Calculated properties

Formula	Symmetry	System	Theory	Remark	Result	expt.
trigonal Hf2WSSe5	P3m1, No. 156	-	HSE06 hybrid DFT	doubtful: it includes the strain energy of another functional's geometry	ΔEf -1.08 eV atom⁻¹	-
Al2GaB6	R-3m	-	RPA@r2SCAN	-	ΔEf 0.10 eV atom⁻¹	-
rhombohedral Zr2CO	R-3m, No. 166	-	DFT (PBEsol)	-	ΔEf -1.90 eV atom⁻¹	-
monoclinic Sc6As2PS3	C2/m, No. 12	-	TPSS	doubtful: it includes the strain energy of another functional's geometry	ΔEf -1.77 eV atom⁻¹	-
orthorhombic BeZnTeSe	Pmc21, No. 26	-	r2SCAN+D3(BJ)-ATM	-	directionally averaged hole effective mass (harmonic mean) 0.410 mₑ	-
LaGaSe2	R-3m	-	DFT-LDA	-	atomic volume 27.3 A^3/atom	-
rhombohedral GeBiSe3	R-3, No. 148	on the lattice of SiBiSe3	r2SCAN+D3(BJ)	-	min. optical phonon freq. at Γ (imag. as negative) 30.00 cm^-1	-
Pt2Si	I4/mmm	+2.4% biaxial strain in the (100) plane, other dimensions held	MS1	-	N(E) within ~0.2 eV of EF 0.249 states/eV per atom; ⟨vF⟩ 10.53 10⁵ m/s; strain energy 25.77 meV/atom; mean in-plane stress σ∥ (positive = tensile) 10.64 GPa	-
orthorhombic ScTiRh4Ge4	Cmmm, No. 65	-	TM	-	N(E) within ~0.4 eV of EF 0.570 states/eV per atom	-
orthorhombic NbNi3	Pmmn, No. 59	-2% uniaxial strain along [010]	r2SCAN meta-GGA	-	min. optical phonon freq. at Γ (imag. as negative) 139.4 cm^-1	-
tetragonal Ti4AlAg3	I4/mmm, No. 139	-	LDA (VWN)	-	N(E) within ~0.4 eV of EF 1.206 states/eV per atom	-
cubic Mg3PBr3	Pm-3m, No. 221	-	DFT-LDA	-	electron effective mass 0.27 mₑ	-
tetragonal Ti3WAu2	P4/mmm, No. 123	-	TM	-	N(E) within ~0.2 eV of EF 0.938 states/eV per atom; spin polarization ratio near the Fermi energy 6.43 %	-
rhombohedral Y6MoO12	R-3, No. 148	+1.5% uniaxial strain along [11-20]	DFT (PBEsol)	-	atomic volume 13.3 A^3/atom	-
TiPtAg	I4mm	-	HSE12s	-	atomic volume 16.1 A^3/atom	-
rhombohedral Cd2InN	R-3m, No. 166	-	r2SCAN+SOC	-	N(E) within ~0.2 eV of EF 0.351 states/eV per atom; ⟨vF⟩ 5.332 10⁵ m/s	-
orthorhombic LuTaN2O	Fmm2, No. 42	-	DFT (PBEsol)	-	min. optical phonon freq. at Γ (imag. as negative) -140.7 cm^-1; average high-frequency dielectric constant 9.271; long-wavelength index of refraction (isotropic average) 3.045	-
Al3PAs2	Imm2	-3% biaxial strain in the (001) plane	HSE06 hybrid DFT	-	theoretical bandgap 1.84 eV	-
tetragonal Ta2Co	I4/mcm, No. 140	-	SevenNet-l3i5 (machine-learned potential)	-	maximum phonon frequency at Γ (simulation cell) 248.4 cm^-1	-
tetragonal SrAuCuGe2	I-4m2, No. 119	-	r2SCAN meta-GGA	-	ρλ figure of merit for c-axis transport 10.76 10⁻¹⁶ Ω m²	-
BN	Fmm2	-	rev-vdW-DF2	without LO-TO splitting	highest phonon wavenumber at q = 0 (without LO–TO splitting) 1342 cm^-1	BN (hexagonal, AA' stacking, P63/mmc): highest zone-centre phonon 1366 cm⁻¹ (Raman spectroscopy)
rhombohedral GdRbO2	R-3m, No. 166	-	DFT (PBEsol)	-	ρ_calc 5.718 g cm⁻³; mean nearest-neighbour distance 2.384 Å; lattice parameter a 3.552 Å; unit-cell parameter c 21.90 Å; avg. NN distance at the Rb site (2 neighbors) 2.541 Å	a = 3.548, c = 19.58 Å (diffraction)
monoclinic Mg2Cd2Hg2TeS5	C2, No. 5	-	DFT (PBEsol)	-	atomic volume 25.6 A^3/atom	-
monoclinic ordered Al1.5In0.5S3	Cm, No. 8	+1% biaxial strain in the (001) plane	r2SCAN meta-GGA	without LO-TO splitting	highest phonon wavenumber at q = 0 (without LO–TO splitting) 514 cm^-1	-